{"compound": "orthorhombic GePtZr", "space_group": "Pnma", "method": "r²SCAN-L", "average DOS within approximately ±0.4 eV of the Fermi level [states/eV per atom]": 0.277}
{"compound": "CHf2Se MAX phase", "experiment": "a = 3.42 Å (powder, 303 K, X-ray diffraction)", "method": "r²SCAN", "lattice parameter a [Å]": 3.435, "unit-cell edge length c [Å]": 12.41}
{"compound": "alpha-P3N5", "space_group": "C2/c", "experiment": "P3N5 (amorphous): optical gap 5.1 eV (film, approximate value)", "method": "r²SCAN0", "calculated maximum bandgap in the neighbourhood of the Fermi energy [eV]": 6.151, "calculated HOMO-LUMO gap [eV]": 6.151}
{"compound": "monoclinic Pb6S6SeSn4Te3", "space_group": "Cm", "method": "PET-MAD-S 1.6 (machine-learned potential)", "maximum zone-centre phonon frequency ω_max of the modelled cell [cm⁻¹]": 234.7, "formation energy referenced to the R3m phases of Pb3Sn2S3Se2 and Pb3Sn2S3Te2 [meV/atom]": 2.190}